Calculated properties

We ran DFT (PBE) on CoAgBr2 (R3m) and found that its density of states N(E) averaged over approximately EF ± 0.2 eV is 0.646 states/eV per atom, its average vF is 1.555 10⁵ m/s, its spin polarization near EF is -96.82 % and its maximum spin magnetic moment on a single atom is 1.864 μB.
We ran optB86b-vdW on GaY4N5 (R3m) and found that its electron effective mass is 0.21 m_0.
We ran DFT (PBEsol) on Cd6S3SeTe2 (P3m1) ([11-20] axis strained by +1.5%, remaining dimensions unchanged) and found that its average nearest-neighbor distance ⟨dNN⟩ is 2.617 Å, its distance from selenium to the closest atom in its first coordination shell is 2.634 Å and its longest center-to-vertex distance in the Se coordination polyhedron is 2.654 Å.
We ran DFT (PBE) on MnZn2Te3 (Cm) (uniaxial strain ε = +1.6% along [100]) and found that its calculated energy band gap is 1.2 eV.
When TiSiN2O (Cc) (at p = 4 GPa) is calculated with DFT (PBEsol), the harmonic mean of the directional hole effective masses is 2.248 m_0.
When Ti3CrMo2N6 (P-6) is calculated with DFT (r2SCAN), the magnetic moment per atom is 0.1 μB/atom.
In experiments on SiC (3C, F-43m) at ambient pressure, the band gap is 2.3 eV (indirect). When 3C-silicon carbide (at p = 6 GPa) is calculated with B3PW91, the calculated energy band gap is 2.8 eV.
We ran DFT (PBE) on lead iron tantalate (P4/mmm) (remark: not the ground state) and found that its magnetic moment per atom is 0.4 μB/atom.
When titanium monosilicide (Fm-3m) is calculated with DFT (r2SCAN), the bulk modulus K is 118 GPa.
We ran PET-OMat-S (machine-learned potential) on Rb2GeSnIBr5 (Pmmm) and found that its V/N is 39 Å³ per atom.
We ran DFT (r2SCAN) on a two-dimensional crystal of HfPtSe4 and found that its calculated energy band gap is 0.4 eV.
Measurements on SnO (Cmc21) find a = 5, b = 5.72, c = 11.12 Å (diffraction, on the paper's own axes). Measurements on SnO (tetragonal, P4/nmm) find a density of 6.446 g/cm³. We ran rev-vdW-DF2 on SnO (Cmc21) and found that its a is 4.600 Å, its lattice parameter b is 5.150 Å, its lattice parameter c is 12.13 Å, its D_calc is 6.230 g/cm3, its average nearest-neighbor distance ⟨dNN⟩ is 2.161 Å and its smallest separation between any tin atom and another atom is 2.161 Å.
In experiments on unstrained Ni (Fm-3m), the ordered moment is 0.62 μB (for Ni, neutron scattering). When nickel (+2.4% isotropic strain within the (111) plane) is calculated with AM05, the density of states N(E) averaged over approximately EF ± 0.2 eV is 1.691 states/eV per atom, the average vF is 2.837 10⁵ m/s, the spin polarization near EF is -79.32 %, the maximum spin magnetic moment on a single atom is 0.672 μB and the E_strained − E_unstrained is 17.26 meV/atom.
When InB3N3P (Pmm2) is calculated with PBE+D3(BJ), the formation energy from the elements is 0.0 eV atom⁻¹.
We ran DFT (PBE) on IrAl5Cu (P-6m2) (+3% biaxial strain in the (0001) plane) and found that its a is 2.964 Å, its lattice parameter c is 28.90 Å, its D_calc is 5.902 g/cm3, its average nearest-neighbor distance ⟨dNN⟩ is 2.631 Å, its distance from aluminum to the closest atom in its first coordination shell is 2.573 Å and its longest center-to-vertex distance in the Al coordination polyhedron is 2.964 Å.
We ran PET-OMat-S (machine-learned potential) on Co3NiSi8 (C2/m) (-1.5% biaxial strain in the (100) plane) and found that its V/N is 13 Å³ per atom.
When NaSn2As2 (R-3m) is calculated with DFT-LDA, the density of states N(E) averaged over approximately EF ± 0.2 eV is 0.331 states/eV per atom.
When Pt2HgS3 (P-3m1) is calculated with MACE-MPA-0 (machine-learned potential) (remark: without LO-TO splitting), the highest-frequency Γ mode without LO–TO splitting is 330 cm⁻¹.
In the lab, GeO2 (rutile, P42/mnm) at ambient pressure shows a = 4.39, c = 2.86 Å. In the lab, GeO2 (tetragonal, P42/mnm) at ambient pressure shows a density of 6.239 g/cm³ (298 K). When tetragonal germania (at p = 5 GPa) is calculated with DFT (PBEsol), the a is 4.388 Å, the lattice parameter c is 2.877 Å, the D_calc is 6.274 g/cm3, the average nearest-neighbor distance ⟨dNN⟩ is 1.878 Å, the distance from oxygen to the closest atom in its first coordination shell is 1.878 Å and the longest center-to-vertex distance in the O coordination polyhedron is 1.896 Å.
We ran GFN1-xTB (tight binding) on MoNbSe4 (P-6m2) (at p = 8 GPa) and found that its density of states N(E) averaged over approximately EF ± 0.2 eV is 0.764 states/eV per atom.
When ordered PbS0.8Se0.2 (I4/mmm) (at p = 1.5 GPa) is calculated with DFT-LDA, the a is 4.135 Å, the lattice parameter c is 29.22 Å, the D_calc is 8.261 g/cm3, the average nearest-neighbor distance ⟨dNN⟩ is 2.899 Å, the distance from lead to the closest atom in its first coordination shell is 2.883 Å and the longest center-to-vertex distance in the Pb coordination polyhedron is 2.988 Å.
When a two-dimensional crystal of BiInSe3 (both in-plane lattice constants changed by +1.6%) is calculated with PBE+SOC, the calculated lowest direct bandgap is 1.073 eV.
As measured, BaRuO3 (R-3m) has a volume of 13.78 Å³/atom (diffraction). When cubic perovskite barium ruthenate is calculated with DFT (r2SCAN), the V/N is 13 Å³ per atom.
We ran DFT (PBEsol) on CaCoSi2O6 (C2/c) (+1% uniaxial strain along [010]) and found that its magnetic moment per atom is 0.3 μB/atom.
When Si7Ge4Sn3 (Cm) (+1.2% isotropic strain within the (010) plane) is calculated with DFT (PBE), the longest center-to-vertex distance in the Sn coordination polyhedron is 2.834 Å and the strain perpendicular to the (010) plane is -0.523 %.
When IrCo3Si4 (R3) (under biaxial strain of -3% in the (0001) plane, other dimensions fixed) is calculated with DFT (PBE), the E_strained − E_unstrained is 36.91 meV/atom and the mean in-plane stress (negative in compression) is -18.07 GPa.
When BiMnO3 (R3) is calculated with DFT (PBEsol) (remark: not the ground state), the formation energy from the elements is -1.4 eV atom⁻¹.
We ran DFT (r2SCAN) on YScIn2N4 (Cm) and found that its electron effective mass is 0.18 m_0.
We ran DFT (PBE) on HfWO4 (Pc) and found that its density of states N(E) averaged over approximately EF ± 0.4 eV is 0.364 states/eV per atom.
Experiment gives CoAl (Pm-3m) a density of 6.04 g/cm³ and a = 2.86 Å. We ran DFT (PBEsol) on beta-cobalt aluminide and found that its D_calc is 6.295 g/cm3, its average nearest-neighbor distance ⟨dNN⟩ is 2.451 Å, its a is 2.830 Å and its mean Al-site bond distance (CN = 8) is 2.451 Å.
We ran PET-OMat-S (machine-learned potential) on Ta (Fm-3m) and found that its ΔE vs. BCC is 248.7 meV/atom.
We ran CHGNet 0.3.0 (machine-learned potential) on Li2TaNbO6 (R-3) (remark: without LO-TO splitting) and found that its highest-frequency Γ mode without LO–TO splitting is 859 cm⁻¹.